{"formula": "orthorhombic Hf2Zr2O", "sg": "Cmce", "xc": "DFT (r2SCAN)", "atomic volume [Å3/atom]": 19}
{"formula": "Al4SbAs3", "sg": "P-43m", "xc": "r²SCAN+rVV10", "atomic volume [Å3/atom]": 24}
{"formula": "orthorhombic Ba2Pt3Ga5", "sg": "Ibam", "xc": "DFT (r2SCAN)", "atomic volume [Å3/atom]": 21}
{"formula": "tetragonal LaZn2PN4", "sg": "I-42m", "xc": "DFT (r2SCAN)", "atomic volume [Å3/atom]": 12}
{"formula": "trigonal Sc16H", "sg": "P-3m1", "case": "spin-restricted", "xc": "DFT (r2SCAN)", "atomic volume [Å3/atom]": 23}
{"formula": "tetragonal Zr3SiO8", "sg": "I-42m", "xc": "PBE0", "atomic volume [Å3/atom]": 11}
{"formula": "hexagonal DyMn6Ge6", "sg": "P6/mmm", "xc": "DFT (r2SCAN)", "atomic volume [Å3/atom]": 15, "measured": "volume 14.85 Å³/atom (diffraction)"}
{"formula": "orthorhombic Y2CuGe", "sg": "Amm2", "xc": "DFT (r2SCAN)", "atomic volume [Å3/atom]": 23}
{"formula": "monoclinic K2ZnBr3Cl", "sg": "P21/m", "xc": "r²SCAN+rVV10", "atomic volume [Å3/atom]": 31}
{"formula": "MgCd2ZnTe4", "sg": "I-4", "xc": "r²SCAN+rVV10", "atomic volume [Å3/atom]": 33}
{"formula": "Nb3C2", "sg": "Fddd", "xc": "DFT (r2SCAN)", "atomic volume [Å3/atom]": 13}
{"formula": "CaIrB", "sg": "Cmce", "xc": "DFT (r2SCAN)", "atomic volume [Å3/atom]": 18}
{"formula": "orthorhombic SrCu5Ga7", "sg": "Imm2", "xc": "DFT (r2SCAN)", "atomic volume [Å3/atom]": 15}
{"formula": "orthorhombic Sn8Ge7TaF48", "sg": "Fmmm", "xc": "r²SCAN0", "atomic volume [Å3/atom]": 18}
{"formula": "holmium gallium garnet (Ho3Ga5O12)", "xc": "DFT (r2SCAN)", "atomic volume [Å3/atom]": 11, "measured": "volume 11.60 Å³/atom (300 K, diffraction)"}
{"formula": "monoclinic InGaTe3", "sg": "Cc", "xc": "r²SCAN+rVV10", "atomic volume [Å3/atom]": 34}
{"formula": "L21 Pd2MnAl", "xc": "DFT (r2SCAN)", "atomic volume [Å3/atom]": 15}
{"formula": "tetragonal Sc5Mo2", "sg": "I4/mmm", "xc": "DFT (PBEsol)", "atomic volume [Å3/atom]": 21}
{"formula": "tetragonal Zr16GaSi7", "sg": "I422", "xc": "DFT (r2SCAN)", "atomic volume [Å3/atom]": 20}
{"formula": "monoclinic Ge11CN16", "sg": "Pm", "xc": "r²SCANh", "atomic volume [Å3/atom]": 12}
{"formula": "Sr3P4", "sg": "Fdd2", "xc": "r²SCAN+rVV10", "atomic volume [Å3/atom]": 26, "measured": "volume 25.90 Å³/atom (diffraction)"}
{"formula": "monoclinic Ca3Al2P4", "sg": "C2/c", "xc": "DFT (r2SCAN)", "atomic volume [Å3/atom]": 22}
{"formula": "LuRh7", "sg": "Fm-3m", "xc": "DFT (r2SCAN)", "atomic volume [Å3/atom]": 15}
{"formula": "orthorhombic NaGdTiO4", "sg": "Pbcm", "xc": "DFT (r2SCAN)", "atomic volume [Å3/atom]": 13}
{"formula": "orthorhombic Ti3RuO8", "sg": "Immm", "xc": "DFT (r2SCAN)", "atomic volume [Å3/atom]": 10}
{"formula": "cubic In26CN27", "sg": "F-43m", "xc": "r²SCANh", "atomic volume [Å3/atom]": 15}
{"formula": "monoclinic Ag2HgGeTe2S2", "sg": "C2", "xc": "DFT (r2SCAN)", "atomic volume [Å3/atom]": 27}
{"formula": "monoclinic CaFe5As3", "sg": "P21/m", "xc": "DFT (r2SCAN)", "atomic volume [Å3/atom]": 15, "measured": "volume 14.78 Å³/atom (293 K, diffraction)"}
{"formula": "ScAsS", "sg": "P4/nmm", "xc": "r²SCAN+rVV10", "atomic volume [Å3/atom]": 18}
{"formula": "tetragonal Cd5OS4", "sg": "I-4", "xc": "r²SCAN+rVV10", "atomic volume [Å3/atom]": 23}
{"formula": "Y7TaSi8O28", "sg": "P1", "xc": "DFT (r2SCAN)", "atomic volume [Å3/atom]": 13}
{"formula": "CuAu-I GaAlAs2", "xc": "r²SCANh", "atomic volume [Å3/atom]": 23}